Simulation summary

- InGa2PSb2 [Cm, #8]: HSE06 length of lattice vector a 14.16 Å, unit-cell parameter b 4.257 Å, length of lattice vector c 6.044 Å, density 5.311 g/cc, average nearest-neighbor distance 2.509 Å, ∠(a, c) of the conventional cell 114.9 deg
- Ga3Al2N2P3 [Cm]: r2SCAN length of lattice vector a 11.95 Å, unit-cell parameter b 3.561 Å, length of lattice vector c 8.742 Å
- WC-type ZrTe, substitutional Sc on the Zr site, 1/18 substitution: r2SCAN length of lattice vector a 3.809 Å, length of lattice vector c 3.868 Å, avg. dopant–NN distance (6 neighbors) 2.922 Å, relative change in mean atomic volume 0.183 %
- CaFAt, Sb substituting for Ca in a sheet, 1 in 8: r2SCAN length of lattice vector a 4.124 Å, thickness excluding van der Waals radii 6.171 Å, avg. dopant–NN distance (4 neighbors) 3.082 Å, per-atom area change ΔA/A_0 2.890 %
- CaBSi [P-6m2, #187], substitutional C on the B site, 12.5% C-doped: r2SCAN length of lattice vector a 3.521 Å, length of lattice vector c 4.373 Å, avg. dopant–NN distance (3 neighbors) 2.005 Å, relative change in mean atomic volume -1.407 %
- Co6AgCu7 [Amm2, #38], substitutional Pt on the Co site (site 3 of 6), 8.33% Pt-doped: PBEsol length of lattice vector a 4.110 Å, unit-cell parameter b 2.527 Å, length of lattice vector c 31.17 Å, avg. dopant–NN distance (12 neighbors) 2.578 Å, relative change in mean atomic volume 1.850 %
- YZr2Ga9 [P4/mmm, #123]: r2SCAN length of lattice vector a 4.144 Å, length of lattice vector c 12.38 Å
- PbTe2 [I4/mcm]: r2SCAN length of lattice vector a 7.049 Å, length of lattice vector c 8.165 Å
- Sc3Zr3MnSb2 [P-62m], Re substituting for Mn, 25% Re: r2SCAN length of lattice vector a 7.714 Å, length of lattice vector c 3.949 Å, avg. dopant–NN distance (6 neighbors) 2.666 Å, relative change in mean atomic volume 0.162 %
- ordered Cd0.25Zn0.75O [Pmn21, #31], substitutional Ag on the Cd site, 1/4 substitution: r2SCAN length of lattice vector a 6.602 Å, unit-cell parameter b 5.770 Å, length of lattice vector c 5.355 Å, avg. dopant–NN distance (4 neighbors) 2.253 Å, relative change in mean atomic volume -0.274 %
- Hf2TiTe6, 2D sheet: r2SCAN length of lattice vector a 3.939 Å, unit-cell parameter b 20.47 Å, thickness excluding van der Waals radii 3.528 Å
- Ti3TaIn2C2 [P3m1, #156]: r2SCAN length of lattice vector a 3.125 Å, length of lattice vector c 14.27 Å, density 7.957 g/cc, average nearest-neighbor distance 2.351 Å, separation of the closest pair of atoms 2.117 Å
- SrCuTeF [P4/nmm, #129]: r2SCAN length of lattice vector a 4.241 Å, length of lattice vector c 9.202 Å [expt.: a = 4.247, c = 9.2 Å (diffraction cell quoted from ICSD entry 183708)]
- TaNbO5 [P2/m], Cl substituting for O (site 4 of 6), 1 in 20: r2SCAN length of lattice vector a 6.410 Å, unit-cell parameter b 3.782 Å, length of lattice vector c 7.416 Å, avg. dopant–NN distance (3 neighbors) 2.576 Å, relative change in mean atomic volume 4.246 %
- ordered Ge0.125Si0.875 [Pmm2, #25], substitutional B on the Si site (site 2 of 5), 1/28 substitution: r2SCAN length of lattice vector a 6.323 Å, unit-cell parameter b 7.620 Å, length of lattice vector c 6.590 Å, avg. dopant–NN distance (4 neighbors) 2.067 Å, relative change in mean atomic volume -2.915 %
- Hf3Ta4C7 [P-1, #2], substitutional W on the Hf site (site 2 of 2), 1/6 substitution: r2SCAN length of lattice vector a 3.189 Å, unit-cell parameter b 5.527 Å, length of lattice vector c 9.563 Å, avg. dopant–NN distance (6 neighbors) 2.252 Å, relative change in mean atomic volume -1.345 %
- LaCu7O12 [Im-3, #204], substitutional Cd on the Cu site (6-fold site), 1/14 substitution: r2SCAN length of lattice vector a 7.368 Å, avg. dopant–NN distance (6 neighbors) 2.167 Å, relative change in mean atomic volume 3.272 %
- MgLaPd2Ga [I-4m2, #119], substitutional Zr on the La site, 1/5 substitution: r2SCAN length of lattice vector a 4.002 Å, length of lattice vector c 12.36 Å, avg. dopant–NN distance (8 neighbors) 2.870 Å, relative change in mean atomic volume -3.186 %
- NbVNi [Amm2, #38]: r2SCAN length of lattice vector a 8.053 Å, unit-cell parameter b 4.883 Å, length of lattice vector c 8.444 Å
- In6CN2 [P-1, #2]: r2SCAN length of lattice vector a 3.462 Å, unit-cell parameter b 6.078 Å, length of lattice vector c 7.815 Å, density 7.776 g/cc, average nearest-neighbor distance 2.353 Å, average distance d_avg from N to the 6 nearest atoms 2.389 Å
- TiNb3B4 [Pmm2], Ga substituting for B (site 4 of 4), 1 in 16: r2SCAN length of lattice vector a 3.172 Å, unit-cell parameter b 3.307 Å, length of lattice vector c 8.779 Å, avg. dopant–NN distance (2 neighbors) 2.097 Å, relative change in mean atomic volume 2.771 %
- In4GaAl2P7 [Imm2, #44], substitutional Se on the P site (site 3 of 7), 1/14 substitution: r2SCAN length of lattice vector a 4.088 Å, unit-cell parameter b 4.045 Å, length of lattice vector c 40.12 Å, avg. dopant–NN distance (4 neighbors) 2.627 Å, relative change in mean atomic volume 1.486 %
- TaCo7 [Fm-3m, #225]: r2SCAN length of lattice vector a 7.173 Å
- Fe4Pt4Ni5 [P-1, #2]: r2SCAN length of lattice vector a 3.716 Å, unit-cell parameter b 6.919 Å, length of lattice vector c 6.919 Å
- Li2AgMnCl6 [P1, #1], substitutional Se on the Cl site (site 5 of 6), 16.7% Se-doped: r2SCAN (remark: doubtful) length of lattice vector a 6.325 Å, unit-cell parameter b 6.401 Å, length of lattice vector c 6.876 Å, avg. dopant–NN distance (4 neighbors) 2.622 Å, relative change in mean atomic volume 1.651 %
- LaCoAl [Pbcm, #57], substitutional Pd on the Co site, 1/8 substitution: r2SCAN length of lattice vector a 5.747 Å, unit-cell parameter b 7.712 Å, length of lattice vector c 5.430 Å, avg. dopant–NN distance (11 neighbors) 2.949 Å, relative change in mean atomic volume 1.438 %
- Rh5Co7 [P3m1, #156], substitutional Ag on the Rh site (site 4 of 5), 6.67% Ag-doped: PBEsol length of lattice vector a 2.601 Å, length of lattice vector c 24.70 Å, avg. dopant–NN distance (12 neighbors) 2.620 Å, relative change in mean atomic volume 0.669 %
- GdCuGe [P63/mmc], Sn substituting for Ge, 1 in 8: PBEsol length of lattice vector a 4.225 Å, length of lattice vector c 7.477 Å, avg. dopant–NN distance (3 neighbors) 2.529 Å, relative change in mean atomic volume 1.821 %
- AgCd2AlO4 [I-42m, #121]: HSE06 length of lattice vector a 5.104 Å, length of lattice vector c 8.848 Å, density 6.103 g/cc, average nearest-neighbor distance 1.953 Å, separation of the closest pair of atoms 1.769 Å
- tetragonal PbTiO3 [P4mm], As substituting for O (1-fold site), 1 in 18: r2SCAN (remark: doubtful) length of lattice vector a 3.829 Å, length of lattice vector c 4.851 Å, relative change in mean atomic volume 7.393 %
- Mn2Pt9Sn [P4/mmm, #123], substitutional vanadium on the Mn site, 1/4 substitution: r2SCAN length of lattice vector a 3.948 Å, length of lattice vector c 11.84 Å, avg. dopant–NN distance (12 neighbors) 2.752 Å, relative change in mean atomic volume -0.276 %
- MgHf2Ni2, (100) film, about 7 Å thick (on the ordered crystal's own axes): PBEsol length of lattice vector a 3.161 Å, unit-cell parameter b 7.197 Å, average nearest-neighbor distance 2.551 Å, thickness excluding van der Waals radii 5.678 Å